Calculated properties

Within r2SCAN, the (100) surface of ScCuOS (P4/nmm) (14.4 Å film) (remark: doubtful: the cells may differ in a second way, such as a distortion that only some of them made, so their differences needn't come from the stated change) is found to have an E_vac − E_VBM of 4.2 eV.

A neutral Bi monovacancy (site 3 of 3) in intermetallic La2RhBi4 (#115) (28-atom cell) was studied in HSEsol, where its density of states within about 0.4 eV of the Fermi energy equals 0.529 states/eV per atom.

Within HSE06, TiCr2Te2S4 (Cm) is found to have a magnetic moment per atom of 0.6 Bohr magnetons per atom.

Within r²SCAN+rVV10, SnC2O4 (#15) (remark: doubtful) is found to have a length of lattice vector c of 8.162 Å. When it is measured, a = 10.33, b = 5.48, c = 8.2 Å (powder X-ray diffraction, on the paper's own axes).

Bi at the Mg position in Mg2CdZn2Te5 (magnesium cadmium zinc telluride) (#119) (1 in 6) was studied in PBEsol+D3, where its total magnetic moment per cell equals 1 μ_B and its maximum atom-resolved spin moment equals 0.512 μ_B.

MnCu2SiS4 (#121) was studied in DD-r²SCANH, where its magnetic moment per atom equals 0.6 Bohr magnetons per atom.

A neutral native In interstitial in intermetallic CuIn2Bi2 (#15) (30-atom cell, from the pure elements) was studied in r²SCAN+SOC (remark: doubtful: it includes the strain energy of another functional's geometry), where its E_form equals 1.2 eV.

Ti4SnC2P (P-6m2) was studied in LDA (remark: doubtful: it includes the strain energy of another functional's geometry), where its ΔH_f equals -1.0 eV atom⁻¹.

Within r2SCAN, a neutral Fr monovacancy in FrRbMnF6 (francium rubidium manganese fluoride) (#216) (36-atom cell) is found to have a total magnetic moment per cell of 11 μ_B and a maximum atom-resolved spin moment of 2.410 μ_B.

Within r²SCAN+SOC, Be at the Sn position in Cu3Au-type SnPt3 (1 in 8) is found to have an energy of substitution of 0.4 eV.

A neutral native Al interstitial in intermetallic LaFeAl11 (#2) (26-atom cell, from the pure elements) was studied in LDA (remark: doubtful: it includes the strain energy of another functional's geometry), where its E_form equals 1.9 eV.

the (100) intermetallic Ca2Pt2Sn surface (#71) (8.9 Å film) was studied in N12, where its electron work function equals 3.4 eV.

A neutral O interstitial in Mg3Zn5S5Te3 (P3m1) (48-atom cell, from the pure elements) was studied in r²SCAN+rVV10 (remark: doubtful: it includes the strain energy of another functional's geometry), where its E_form equals -2.2 eV.

Within r2SCAN, the (11-20) IrRbPoO6 surface (#149) (5.5 Å film) is found to have an E_vac − E_CBM of 5.6 eV.

Within r2SCAN, neutral N at an interstitial site in intermetallic PtPd5 (#12) (36-atom cell) is found to have a density of states within about 0.4 eV of the Fermi energy of 1.429 states/eV per atom.

Pd at the Ir position (next to 4 In and 8 Ir) in intermetallic Ir6InAl (#123) (1 in 24) was studied in PBEsol+DMFT, where its largest long-lived d-shell local moment in the paramagnetic state equals 0.000 μ_B and its instantaneous d-shell moment (maximum over sites) equals 0.752 μ_B.